DFT results

In the lab, GaV4S8 (F-43m) shows a saturation moment per atom of 0.062 μB. GaV4S8 (F-43m) was studied in RPBE, where its magnetization M equals 0.38 Bohr magnetons per atom.

NaB₃O₅ (sodium triborate) (P2₁/c) was studied in r²SCAN, where its crystal cohesive energy equals 6.32 eV atom⁻¹.

As measured, Tc (P63/mmc) has a volume of 14.30 Å³/atom (diffraction). Within rev-vdW-DF2, hcp technetium (P6₃/mmc) is found to have an average volume per atom of 14.3 Å^3/atom.

Within vdW-DF2, YbTe (Fm-3m) is found to have an elastic stiffness c33 of 83.0 GPa, an elastic stiffness c44 of 18.8 GPa and an elastic stiffness c66 of 18.8 GPa.

Zn2Mo3O8 (P63mc) was studied in r2SCAN0, where its ΔH_f equals -1.99 eV atom⁻¹.

As measured, Na2In2GeS6 (Cc) has a band gap of 3.17 eV (powder, 298 K, UV-vis diffuse reflectance). Within HSE, Na2In2GeS6 (Cc) is found to have a calculated E_g^dir of 3.45 eV.

L21 InMnCu₂ was studied in revTPSS, where its ΔH_f equals 0.03 eV atom⁻¹.

In experiments on NaMgF3 (Pnma), a = 5.486, b = 7.666, c = 5.361 Å (293 K, powder X-ray diffraction, on the paper's own axes). neighborite (sodium magnesium fluoride) was studied in revPBE+D3, where its unit-cell parameter a equals 5.554 Å, its unit-cell parameter b equals 7.741 Å and its lattice constant c equals 5.403 Å.

When SnS (Pnma) is measured, the refractive index is 3.6 (single crystal, doped, infrared reflectivity). Within r2SCAN+rVV10, alpha-SnS (Pnma) (remark: of the electrons alone, at long wavelengths) is found to have a real part of the refractive index of 3.53 and a birefringence δ of 0.262.

Experimentally, YCsTe3O8 (R-3) has a = 7.377, c = 28.933 Å (298 K, diffraction). YCsTe₃O₈ (R-3) was studied in GGA-PBE, where its unit-cell parameter a equals 7.452 Å and its lattice constant c equals 29.565 Å.

As measured, BaV2O8Se (Pnma) has a band gap of 2.13 eV (powder, UV-vis diffuse reflectance). BaV₂O₈Se (Pnma) (r2SCAN-optimized structure) was studied in HISS, where its calculated E_g^dir equals 3.95 eV.

Experimentally, LiH (Fm-3m) has a static permittivity of 13.2 (298 K, 6Li isotope). Within r2SCANh, rock-salt lithium hydride is found to have a static dielectric constant of 13.3.

SrFe₂As₂ (Sr-122) (I4/mmm) was studied in vdW-DF-cx (remark: in its own antiferromagnetic order), where its magnetization M equals 0.00 Bohr magnetons per atom.

In the lab, SnNiCu2 (alloy, Fm-3m) shows a formation enthalpy of -56.39 kJ/mol (298 K, tin solution drop calorimetry). Within optB86b-vdW, Heusler SnNiCu₂ is found to have a ΔH_f of 0.04 eV atom⁻¹.

Within r²SCAN, scheelite-type barium molybdate (remark: of the electrons alone, at long wavelengths) is found to have a real part of the refractive index of 1.84 and a birefringence δ of 0.00683.

As measured, In(OH)3 (cubic, Im-3) has a band gap of 4.99 eV (powder, UV-vis diffuse reflectance). Within r2SCAN+rVV10, In(OH)₃ (indium(III) hydroxide) (R-3) is found to have a calculated E_g^dir of 3.66 eV.

CuAg₃S₂ (I4₁/amd) was studied in PBE+D3, where its ΔH_f equals -0.04 eV atom⁻¹.

Measurements on VSi2 (P6422) find a formation enthalpy of -122.2 kJ/mol, or -0.4222 eV/atom (hexagonal, 298 K). C40 VSi2 (P6422) was studied in BEEF-vdW, where its ΔH_f equals -0.47 eV atom⁻¹.

In experiments on YF3 (Pnma), the cohesive energy is 6.14 eV per atom (heats of formation). Within r²SCAN, orthorhombic yttrium trifluoride (Pnma) is found to have a crystal cohesive energy of 6.18 eV atom⁻¹.

Within r2SCAN+D3, Ag₂WO₄ (silver(I) tungstate) (Pnn2) (remark: the highest of several in any direction) is found to have a zone-center LO phonon frequency of 897 cm⁻¹.

In experiments on GaTiCo2 (Fm-3m), the formation enthalpy is -217 kJ/mol, or -0.562 eV per atom (give or take 0.027, at 298 K, by direct synthesis calorimetry). L21 GaTiCo₂ was studied in LAK, where its ΔH_f equals -0.41 eV atom⁻¹.

Measurements on BaZrS3 (Pnma) find a = 7.064, b = 9.984, c = 7.022 Å (powder X-ray diffraction, on the paper's own axes). Within revTPSS, perovskite BaZrS3 (Pnma) is found to have a unit-cell parameter a of 7.135 Å, a unit-cell parameter b of 10.016 Å and a lattice constant c of 7.003 Å.

As measured, ThOS (P4/nmm) has a band gap of 2.22 eV (single crystal, single-crystal optical absorption). Within r2SCAN+D4, ThOS (thorium oxysulfide) (P4/nmm) is found to have a calculated bandgap energy of 1.50 eV.

As measured, CdSnAs2 (I-42d) has a transverse speed of sound of 2.06 km/s and a Debye temperature of 223 K (from elastic constants). chalcopyrite CdSnAs2 (I-42d) was studied in GGA-PBE, where its sound velocity, longitudinal equals 3.80 km s⁻¹, its transverse elastic wave velocity equals 2.06 km s⁻¹ and its Θ_D equals 220 K.

Within revPBE, Ba₄Ge₃S₉Cl₂ (P6₃) is found to have a ΔH_f of -1.36 eV atom⁻¹.

When Pd3Ta (I4/mmm) is measured, the formation enthalpy is -144.4 kJ/mol (direct synthesis calorimetry at 1473 K). TiAl3-type Pd₃Ta was studied in PET-MAD (a learned potential that was trained on r2SCAN), at its own relaxed structure and not DFT's, where its ΔH_f equals -0.47 eV atom⁻¹.

When CuS0.5O2.5 (alloy, C2/m) is measured, the saturation moment per atom is 0.0575 μB (along b, 1.5 K, neutron diffraction). Within rev-vdW-DF2, Cu₂O(SO₄) (copper oxysulfate) (C2/m) (remark: in its own antiferromagnetic order) is found to have a magnetization M of 0.00 Bohr magnetons per atom.

hcp yttrium was studied in GGA-PBEsol, where its magnetization M equals 0.00 Bohr magnetons per atom.

In experiments on CsPbBr3 (Pnma), the volume is 39.66 Å³/atom (293 K, diffraction). Within optB88-vdW, orthorhombic CsPbBr3 (Pnma) (remark: it relaxed far from the starting structure) is found to have an average volume per atom of 39.7 Å^3/atom.

AuCl₃ (gold trichloride) (P2₁/c) was studied in GGA-PBE (remark: it relaxed far from the starting structure), where its calculated E_g^dir equals 1.45 eV.

Within rVV10, InNbO4 (P2/c) is found to have a calculated bandgap energy of 3.06 eV.

Experimentally, CdF2 (Fm-3m) has an electronic permittivity of 2.4 (fluorite, 80 K). fluorite cadmium(II) fluoride (Fm-3m) was studied in GGA-PBE, where its optical permittivity ε_opt equals 2.86.